Simulation summary

LaBi3Fe4O12 [Pm] by PBE+U => E_f -1.97 eV/atom
Sr₂FeH₆ [Fm3̄m] by r2SCAN meta-GGA (remark: doubtful: it includes the strain energy of another functional's geometry) => E_f -0.58 eV/atom
In10P8SbAs [Pm] by PET-MAD-S 1.6+D3(BJ) (machine-learned potential) => E_f -0.33 eV/atom
BaAl₂HfO₆ [P4/mmm] by DFT (PBEsol) => E_f -3.01 eV/atom
Pb2SSe [P4mm] by WC (remark: doubtful: it includes the strain energy of another functional's geometry) => E_f -0.53 eV/atom
ordered Hf₀.₆Zr₀.₄N [R3̄m] by DFT-LDA (remark: doubtful: it includes the strain energy of another functional's geometry) => E_f -2.41 eV/atom
MgCd₂HgS₄ [P1], P1 order with 56% unlike pairs by DFT (PBEsol) => E_f -0.70 eV/atom
Cd₃SeTe₂ [P3̄m1] by SevenNet-l3i5 (machine-learned potential) => E_f -0.34 eV/atom
β-Si₃N₄ by DFT (PBE) (remark: doubtful: it includes the strain energy of another functional's geometry) => E_f -0.99 eV/atom; vs expt.: formation enthalpy = -828 kJ/mol (powder, 298.15 K, fluorine combustion calorimetry)
Mn₂PdNi₅ [Pmmm] by DFT (PBEsol) => E_f -0.08 eV/atom
TbFe₄As₂ [P4₂/mnm] by DFT (PBE) => E_f -0.43 eV/atom
ordered Ge₀.₇₅Sn₀.₂₅ [P3m1] by DFT (PBEsol) => E_f 0.05 eV/atom
Ba2ZrSnO6 [P4/mmm] by DFT (PBEsol) => E_f -2.87 eV/atom
RuCo₂Ni [P3m1] by DFT (PBE) (remark: doubtful: it includes the strain energy of another functional's geometry) => E_f 0.13 eV/atom
ZrSi₄C₅ [R3m] by LAK (remark: doubtful: it includes the strain energy of another functional's geometry) => E_f -0.15 eV/atom
SrMgB8 [Pmn21] by RPBE (remark: doubtful: it includes the strain energy of another functional's geometry) => E_f -0.10 eV/atom
SnSi2O6 [C222] by r2SCAN meta-GGA => E_f -2.46 eV/atom
In₃As₂Sb [Pm] by AM05 (remark: doubtful: it includes the strain energy of another functional's geometry) => E_f -0.18 eV/atom
CuFeMn2O6 [R3] by DFT (PBEsol) => E_f -1.44 eV/atom
CdZn3Se4 [Amm2] by PW91 => E_f -0.65 eV/atom
Hf₂ZrSe₃Te₃ [P3m1] by r2SCAN+rVV10 (remark: doubtful: it includes the strain energy of another functional's geometry) => E_f -1.26 eV/atom
ordered Ta₀.₂₅Nb₀.₇₅P [Cc], Cc order with 50% unlike pairs by PBE+rVV10L (remark: doubtful: it includes the strain energy of another functional's geometry) => E_f -1.01 eV/atom
Sb2Se3 [C2/m] by PBE+D4 => E_f -0.21 eV/atom; vs expt.: Sb2Se3 (Pnma): formation enthalpy = -128 kJ/mol, or -0.265 eV per atom (at 298.15 K, by direct synthesis calorimetry)
PtPd₃Ge₂Si₂ [Amm2] by DFT (PBEsol) (remark: doubtful: it includes the strain energy of another functional's geometry) => E_f -0.51 eV/atom
CdIn₄As₄S [R3m] by r2SCAN meta-GGA => E_f -0.46 eV/atom
Ru₂IrCuAl₂ [P4/mmm] by SevenNet-0 (machine-learned potential) => E_f -0.37 eV/atom
YGa₂AlN₄ [Pm] by DFT-LDA => E_f -1.20 eV/atom
NiAuIn₂ [C2/m] by DFT (PBEsol) => E_f -0.18 eV/atom
ZrSSe, 2D sheet by DFT (PBE) => E_f -1.47 eV/atom
Ni₇Al₂Sn₂ [P6̄m2] by PET-OMat-S (machine-learned potential) => E_f -0.26 eV/atom
GeO₂ [C2/c] by r2SCAN meta-GGA (remark: doubtful: it includes the strain energy of another functional's geometry) => E_f -1.75 eV/atom; vs expt.: GeO2 (phase not stated): formation enthalpy = -1.859 eV/atom (298 K)
SrNdZnTaO₆ [F4̄3m] by MACE-MPA-0 (machine-learned potential) (remark: not the ground state) => E_f -2.83 eV/atom